AlB2-type USi2 by r2SCAN → computed bandgap energy 0.00 eV
K2SiSb2 [Ibam, orthorhombic] by HSE06 → computed bandgap energy 1.13 eV
MoTe2O7 [Pmn2_1, orthorhombic] by G0W0 with spin-orbit coupling → computed bandgap energy 4.45 eV
LiSbPoO6 [P312] by HSE06 → computed bandgap energy 2.45 eV
Au2K2Cs [I4/mmm, tetragonal] by PBEsol → computed bandgap energy 0.00 eV
NaTlSe2 [I4/mcm] by HSE06+D3 → computed bandgap energy 1.60 eV
LaRu3B2 [P6/mmm] by r2SCAN → computed bandgap energy 0.00 eV
Bi2YLi3Se2S4 [P-3m1, trigonal] by G0W0 with spin-orbit coupling → computed bandgap energy 1.48 eV
SrO2 [Pnma, orthorhombic] by DD-RSH-CAM with spin-orbit coupling → computed bandgap energy 6.95 eV
MoTiP4 [Cm, monoclinic] by r2SCAN → computed bandgap energy 0.00 eV
ScNaTe2 [R-3m, rhombohedral] by HSE06 → computed bandgap energy 1.41 eV; vs observed: band gap 1.2 eV (powder, optical absorption)
Bi2Mn2Sr [P-3m1, trigonal] by HSE06 → computed bandgap energy 0.92 eV
spinel Ga2ZnO4 by HSE06 → computed bandgap energy 4.39 eV
AuNa2P [Cmcm, orthorhombic] by HSE06 → computed bandgap energy 0.77 eV
Li2GeTeO6 [R3, rhombohedral] by HSE06 → computed bandgap energy 5.26 eV; vs observed: band gap 4.65 eV (powder, diffuse reflectance)
Al2NiMg [Fm-3m, cubic] by r2SCAN → computed bandgap energy 0.00 eV
AgTi2P3O12 [R-3c, rhombohedral] by HSE06 → computed bandgap energy 3.70 eV
RbIBr2 [P2_1/m, monoclinic] by r²SCAN+rVV10 → computed bandgap energy 2.00 eV
Ac2MgHfO6 [P21/c] by HSE06 → computed bandgap energy 5.54 eV
SrMg4Sb2Te2 [R-3m] by r²SCAN+rVV10 → computed bandgap energy 1.46 eV
Li2GeS3 [Cmc2_1, orthorhombic] by HSE06 → computed bandgap energy 2.27 eV
CuTiLi4P3 [Imm2, orthorhombic] by DD-r²SCANH with spin-orbit coupling → computed bandgap energy 1.58 eV
SbSeI [Pnma] by rev-vdW-DF2 → computed bandgap energy 1.25 eV; vs observed: band gap 1.66 eV (indirect)
AgLi2 [Pnma, orthorhombic] by r2SCAN → computed bandgap energy 0.00 eV
GaSrCsH6 [F-43m, cubic] by HSE06 → computed bandgap energy 2.74 eV
WKCsO4 [Cmcm, orthorhombic] by r2SCAN → computed bandgap energy 5.15 eV
ordered MnSe0.5S0.5 [R-3m, rhombohedral] by HSE06 → computed bandgap energy 2.52 eV
Sr4SiAs4 [I-42m], start: r²SCAN by GW (G0W0@r²SCAN) → computed bandgap energy 1.68 eV
Y2KPS2 [P-3m1, trigonal] by GW (G0W0@r²SCAN) → computed bandgap energy 1.94 eV
CsN3 [C2/m, monoclinic] by HSE06 → computed bandgap energy 5.58 eV
Ca3SbH9B2 [P2_1, monoclinic] by HSE06 → computed bandgap energy 2.64 eV
ZnBaF4 [I4_1/a, tetragonal] by HSE06 → computed bandgap energy 7.54 eV